Calculated properties

| Compound | Symmetry | Method | Result | lab value |
|---|---|---|---|---|
| CaMgSe2 | R-3m | PBEsol | Debye temperature Θ_D from the average sound velocity 347.4 K | - |
| GaMn3 | Fm-3m | r2SCAN-L | electronic DOS in a window of about ±0.2 eV centered on the Fermi energy 0.585 states/eV per atom; ⟨v_F⟩ 2.339 10⁵ m/s; largest local spin magnetic moment μ_spin 3.291 μB | GaMn3 (I4/mmm): ordered moment = 3 μB (powder, for Mn, neutron diffraction) |